DFT results

CsAg₃S₂ (space group C2/m, No. 12); DFT-r2SCAN; volume per atom: 24.4 Å³/atom; vs experiment: volume = 24.09 Å³/atom (diffraction)
K₂CdGeO₄ (space group I4̄, No. 82); DFT-r2SCAN; mass density: 4.10 g cm⁻³; formation energy with respect to competing phases: 1 meV/atom; cohesive energy of the solid: 4.01 eV per atom
LiSrPd₄ (space group Cmmm, No. 65); DFT (LDA); modulus of elasticity in shear: 42 GPa; E: 109 GPa
zinc imide (space group P2₁3, No. 198); DFT-r2SCAN; total magnetic moment per atom: 0.00 μ_B/atom
LiTm₂AsS₂ (space group P6₃/mmc, No. 194); DFT-HSE06 (remark: 4f moments left out); total magnetic moment per atom: 0.00 μ_B/atom
WC on 2.3 nm HfO2 and 0.7 nm SiO2; PBEsol interface line-up with HSE06 oxide band edges; effective work function φ_eff: 4.17 eV
PdAg₅Cd (space group Imm2, No. 44); DFT-r2SCAN; mass density: 10.44 g cm⁻³; formation energy with respect to competing phases: 34 meV/atom; cohesive energy of the solid: 2.89 eV per atom; electronic DOS g(E_F): 0.27 per eV per atom
V₂CrB₆ (space group P6/mmm, No. 191), Hᵢ center; DFT-r2SCAN; binding energy of a single interstitial H atom: -2.09 eV; volume change on inserting one H atom: 2.7 Å3; change in total magnetic moment of the cell on adding one H atom: -0.07 μB
Sc2O2Se (space group P63/mmc); DFT-r2SCAN; total magnetic moment per atom: 0.00 μ_B/atom
solid solution of 32 mol% MgTe in ZnTe, Na-doped at a level of 10^17.3 cm⁻³, after growth at 600 °C with anion share 1; VASP (PBEsol); log₁₀(p/cm⁻³): 17.51
ThSnBr6 (space group P-31c); r2SCAN+rVV10; E_form: -1.49 eV per atom
AgPaTe3 (space group Cmcm); DFT-HSE06; calculated smallest direct band-gap energy E_g,dir: 0.36 eV
Tl2MgBr4 (space group I4/mmm); DFT-r2SCAN; volume per atom: 32.7 Å³/atom
ZnAl3As3I2 (space group C2221); r2SCAN+rVV10; volume per atom: 27.0 Å³/atom
molybdenum dinitride (space group P6̄m2, No. 187); r2SCAN+rVV10; volume per atom: 9.4 Å³/atom
BaRu₄B₄ (100) (space group P4₂/n, No. 86); DFT-PBE; work function φ: 4.31 eV
Zr₄Ir₂In₅ (space group P2/m, No. 10); DFT-r2SCAN; E_form: -0.61 eV per atom
SiC: 4H-SiC with 1 B, 2 C and 1 N added, and 1 Si removed, in charge state +1, structure 3c145a; our DFT code (PBEsol); E − E_start: -1.83 eV
PdSnF₈ (space group C2, No. 5); rev-vdW-DF2; total magnetic moment per atom: 0.00 μ_B/atom
Ta₈Nb₂Hg₄C₅ (space group R3̄m, No. 166), face: (1 0 13); DFT-r2SCAN; average surface energy γ_avg of the Wulff particle: 0.65 J m⁻²; Wulff area fraction of the main facet family: 79 %; flatness of the Wulff construction: 7.33; elongation of the Wulff polyhedron: 1; sphericity (Wulff construction): 0.50; formation energy of a 5 nm nanoparticle: -0.352 eV per atom
LaRh₄B₄ (space group P4₂/n, No. 86), Hᵢ center; DFT-r2SCAN; binding energy of a single interstitial H atom: -0.59 eV; volume change on inserting one H atom: 2.7 Å3; change in total magnetic moment of the cell on adding one H atom: 0.00 μB
2H-copper scandium oxide; DFT-PBEsol; calculated smallest direct band-gap energy E_g,dir: 2.33 eV; vs experiment: CuScO2 (3-layer polytype, R-3m): optical gap = 3.88 eV (powder, UV-vis absorption spectra)
RhPdSi₂ (space group P2₁/m, No. 11); DFT-r2SCAN; mass density: 7.72 g cm⁻³; formation energy with respect to competing phases: 8 meV/atom; cohesive energy of the solid: 5.42 eV per atom; electronic DOS g(E_F): 0.21 per eV per atom
Cu₂O doped to 10^19.8 cm⁻³ with sodium, grown at 1100 °C in 10^−2 bar of hydrogen with the anion chemical potential a fraction 1 of the way from the anion-poor to the anion-rich limit, and subsequently annealed at 650 °C; VASP (PBEsol with hybrid band edges) (remark: hydrogen from H2 or its compound with the anion, whichever gives it the lower chemical potential); E_A − E_V: 0.145 eV
wolframite-type gallium tantalate; DD-r2SCANH with spin-orbit coupling; bandgap difference (lowest direct − fundamental, DD-r2SCANH): 0.20 eV
SrPr₃Ni₄ (space group P2₁/m, No. 11), compare: mixture; PBEsol against the same mixture relaxed again; formation energy with respect to competing phases (PBEsol): 49 meV/atom
SiFBr3; our DFT code (PBE-D3); lattice energy of the crystal (U_L): 52.0 kJ mol⁻¹; molar specific volume: 91.1 cm³/mol; mass density: 3.15 g cm⁻³
L21 Pd₂ZrSn (110); DFT-r2SCAN; work function φ: 4.13 eV
ceria (cerium(IV) oxide) (space group Fm3̄m, No. 225); r2SCAN+rVV10; mass density: 7.17 g cm⁻³; cohesive energy of the solid: 7.12 eV per atom; vs experiment: density = 7.13 g/cm³ (298 K)
La₃Ga (111) (space group Pm3̄m, No. 221); DFT-PBE; E_surf: 0.72 J m⁻²
Cs₂BeTiO₄ (space group F4̄3m, No. 216); DFT-r2SCAN; volume per atom: 16.3 Å³/atom
strontium aluminum fluoride (space group C2/c, No. 15); DFT-r2SCAN; mass density: 3.42 g cm⁻³; cohesive energy of the solid: 5.41 eV per atom